Computed values

According to DFT-PBEsol, NaAlTe2 [I4/mcm] has a length of lattice vector a of 8.120 Å, a length of lattice vector c of 6.778 Å, a crystallographic density Dx of 4.535 g/cm3, an average nearest-neighbor distance ⟨dNN⟩ of 2.833 Å, a shortest Te–neighbor distance in the first coordination shell of 2.648 Å and a d_max from Te to its first coordination shell of 2.648 Å. Experiment gives it a = 8.31 Å.
According to DFT-r2SCAN, ordered PbTe0.5S0.5 [No. 123] has a length of lattice vector a of 4.446 Å, a length of lattice vector c of 6.293 Å, a crystallographic density Dx of 7.663 g/cm3 and an average nearest-neighbor distance ⟨dNN⟩ of 3.144 Å.